Formula; Space group; Case; experimental value; Method; Calculated direct band gap [eV]
trigonal InGa3Se3S; P3m1; biaxial ε∥ = +2%, (0001) plane; -; DFT (LDA); 0.244
rhombohedral In6WO12; R-3; +1% [1-100] uniaxial strain, lateral dimensions fixed; -; HSE06@PBE; 3.595
tetragonal MgGa2GeN4; I-4; biaxial ε∥ = +0.75%, (001) plane; -; DFT-PBEsol; 1.904
rhombohedral KO3Br; R3m; -; -; GW (G₀W₀@PBE); 5.972
trigonal ordered Cd0.5Zn0.5Se; P3m1; -; Cd0.5Zn0.5Se (alloy, F-43m): band gap = 2.1 eV (experimental value quoted from Adachi's 2009 compilation); DFT-PBEsol; 0.642
orthorhombic Li2Cu2NCl; Immm; biaxial ε∥ = +0.5%, (010) plane; -; PBE0; 3.434
monoclinic Si2GeN4; P2_1/m; biaxial ε∥ = +1.2%, (100) plane; -; DFT-PBEsol; 3.592
tetragonal Ge2ZrTiO6; I4mm; under 15 GPa; -; DFT-HSE06; 3.166